How well do first-principles methods describe KInBr4 (Pnna)?

### Volume
| source | value | notes |
|---|---|---|
| r2SCAN+rVV10 | 34.51 Å³/atom | calculated |
| HSE06 | 38.68 Å³/atom | calculated |
| r2SCANh | 36.4 Å³/atom | calculated |
| HSE06+D3 | 33.98 Å³/atom | calculated |
| lab | 35.49 Å³/atom | diffraction |